Simulation summary

When B-Ta2O5 is calculated with PET-OMat-S+D3(BJ) (machine-learned potential), the volume per atom is 12.1 Å3/atom. When Ta2O5 (Pmmm) is measured, the volume is 12.73 Å³/atom (diffraction).
When SnGeSi10 in Cm (-1% biaxial strain in the (100) plane) is calculated with AM05, the volume per atom is 21.0 Å3/atom.
When ordered Hf0.75Zr0.25O2 in P-4m2 (+1% biaxial strain parallel to (100)) is calculated with HSE06@PBE, the calculated VBM–CBM gap is 6.41 eV.
When CdSnN2 in P3m1 is calculated with SevenNet-l3i5 (machine-learned potential), the volume per atom is 16.4 Å3/atom.
We ran MACE-MPA-0 (machine-learned potential) on B2 HfOs (ε_biax = +2% in the (111) plane, all other strains zero) and found that its E_strain is 22.34 meV atom⁻¹ and its average in-plane stress (tensile positive) is 9.919 GPa.
When YSc2GaN4 in I4/mmm is calculated with DFT (PBE), the cell length a is 4.655 Å, the c is 8.917 Å, the D_calc is 5.236 g/cm^3 and the average nearest-neighbor distance is 2.197 Å.
When Sc2Ge2Te5 in P-3m1 (P-3m1 atomic arrangement with 14% mixed pairs) is calculated with LAK, the N(E) within ~0.4 eV of EF is 0.183 states/eV per atom.
We ran DFT (PBE) on MoWO5 in I4mm and found that its formation energy per atom is -1.88 eV per atom.
When B2 MgAg in Pm-3m is calculated with DFT (PBEsol) (remark: without LO-TO splitting), the highest Γ-point phonon frequency is 209 cm^-1.
We ran r2SCAN meta-GGA on Ag3Zn3Ge2 in Pmm2 (ε_biax = +2.4% in the (001) plane, all other strains zero) and found that its N(E) within ~0.2 eV of EF is 0.327 states/eV per atom and its average in-plane stress (tensile positive) is 3.728 GPa.
We ran DFT (PBEsol) on Pb2CdSn3Te6 in P4/mmm (uniaxially strained by -0.5% along [110]) and found that its average lateral strain is 0.031 %.
We ran DFT (PBE) on a 2D sheet of ordered GaTe0.5Se0.5 (biaxial in-plane strain ε = +0.5%) and found that its average nearest-neighbor distance is 2.544 Å, its thickness between the outermost atoms is 4.904 Å, its shortest Ga–neighbor distance in the first coordination shell is 2.476 Å and its d_max from Ga to its first coordination shell is 2.666 Å.
We ran rVV10 on VHfTaC3 in P-3m1 (uniaxially strained by +1.6% along [0001]) and found that its calculated VBM–CBM gap is 0.00 eV.
We ran HSEsol on HfTi2VO8 in Pm (uniaxially strained by +0.8% along [100]) and found that its calculated VBM–CBM gap is 2.72 eV.
When Pt2GeSi in Pmc21 (-0.8% uniaxial strain along [100]) is calculated with DFT (PBEsol), the cell length a is 3.623 Å, the lattice parameter b is 6.048 Å, the c is 5.678 Å, the D_calc is 13.10 g/cm^3, the average nearest-neighbor distance is 2.442 Å and the shortest Pt–neighbor distance in the first coordination shell is 2.405 Å.
We ran DFT (PBEsol) on Cd3SSeTe in P3m1 (+3% biaxial strain parallel to (0001)) and found that its E_strain is 12.04 meV atom⁻¹ and its average in-plane stress (tensile positive) is 2.312 GPa.
When YSc2In2N5 in Imm2 (uniaxially strained by -0.5% along [100]) is calculated with DFT (PBE), the d_max from In to its first coordination shell is 2.438 Å and the average lateral strain is 0.113 %.
When Mg2Pb in Fm-3m is calculated with AM05, the volume per atom is 27.1 Å3/atom. In the lab, Mg2Pb (Fm-3m) shows a volume of 26.38 Å³/atom (293 K, diffraction).
When ordered In0.5Ga0.5AlSe3 in R3 (+2% strain along [11-20], no Poisson relaxation) is calculated with HSE06@PBE (remark: doubtful: the step to a band edge, which was taken from another method's bands, may not hold here), the calculated minimum direct band gap is 0.941 eV.
When Co2Ir2NiCu3 in P1 (-0.8% biaxial strain in the (001) plane) is calculated with DFT (PBE), the cell length a is 4.468 Å, the lattice parameter b is 5.167 Å, the c is 8.634 Å, the D_calc is 12.71 g/cm^3, the average nearest-neighbor distance is 2.503 Å and the shortest Co–neighbor distance in the first coordination shell is 2.451 Å.
When ordered Sc0.75Al0.25N in P-6m2 is calculated with DFT (PBEsol), the calculated minimum direct band gap is 1.614 eV.
We ran PBE+D3 on CuGaO2 in P3m1 (at 4 GPa) and found that its average Fermi velocity is 1.097 10⁵ m/s and its maximum site-projected spin moment is 0.042 μB.
When Rb2CaH2Cl2 in P4/mmm (lattice parameters set to K2CaH2Cl2 values) is calculated with SevenNet-l3i5+D3(BJ) (machine-learned potential) (remark: without LO-TO splitting), the highest Γ-point phonon frequency is 1179 cm^-1.
We ran rev-vdW-DF2 on ordered Cd0.25Hg0.5Zn0.25Te in Pmm2 and found that its volume per atom is 34.7 Å3/atom.
When Li2TlIn in F-43m is calculated with AM05, the formation energy per atom is -0.22 eV per atom.
We ran DFT (PBE) on Sr2HfSnO6 in Fm-3m and found that its D_calc is 6.736 g/cm^3, its average nearest-neighbor distance is 2.232 Å, its cell length a is 8.245 Å and its mean distance d_avg of the 6 nearest atoms from the Hf site is 2.060 Å.
When MnCd2Zn5O8 in P3m1 is calculated with DFT (PBEsol), the volume per atom is 12.9 Å3/atom.
When NaLiTaNbO6 in R3 is calculated with PET-MAD-S 1.6 (machine-learned potential), the volume per atom is 11.3 Å3/atom.
We ran WC on low quartz (SiO2) and found that its calculated VBM–CBM gap is 5.93 eV. Measurements on SiO2 (P3221) find a band gap of 9.0 eV (quartz, approximate).
When ordered In0.5Sc0.25Al0.25N in Cm is calculated with DFT (PBE), the conduction-band effective mass is 0.18 m_0.
We ran DFT-LDA on Ba2PbAs2 in Cmc2_1 and found that its formation energy per atom is -0.96 eV per atom.
We ran DFT (PBEsol) on TiSi2O6 in C2 (+1.6% strain along [010], no Poisson relaxation) and found that its calculated minimum direct band gap is 4.319 eV.